DFT results

GW (G₀W₀@PBE) run on SrCaF4 in P4/nmm finished: calculated smallest valence-to-conduction band gap at the same k-point = 10.35 eV
AM05 run on YScInN3 in Imm2 finished: calculated smallest valence-to-conduction band gap at the same k-point = 1.460 eV
PBE0@PBE run on InGa₂AlO₆ in Cm, +2.25% shear strain between [001] and [010] finished: calculated smallest valence-to-conduction band gap at the same k-point = 4.641 eV
rev-vdW-DF2 run on HfSnS₄ in P3̄m1, on the lattice of HfSnSe4 finished: calculated smallest valence-to-conduction band gap at the same k-point = 1.437 eV
PBE run on HfZrSe₄, 2D form, -1.5% uniaxial strain along a shortest lattice vector finished: calculated smallest valence-to-conduction band gap at the same k-point = 0.301 eV
HSE06 run on beta-InSe finished: calculated smallest valence-to-conduction band gap at the same k-point = 1.014 eV; vs measured: band gap = 1.34 eV (as the energy of the lowest free exciton, at 17 K, by optical absorption, on a single crystal)
LDA run on TaO₂F in P4₂/mmc finished: calculated smallest valence-to-conduction band gap at the same k-point = 2.433 eV; vs measured: TaO2F (Pm-3m): optical gap = 4.1 eV (powder, diffuse reflectance)
PBE run on body-centered tetragonal ZnO, -2.25% uniaxial strain along [100] finished: calculated smallest valence-to-conduction band gap at the same k-point = 0.846 eV; vs measured: unstrained ZnO (wurtzite, P63mc): band gap = 3.37 eV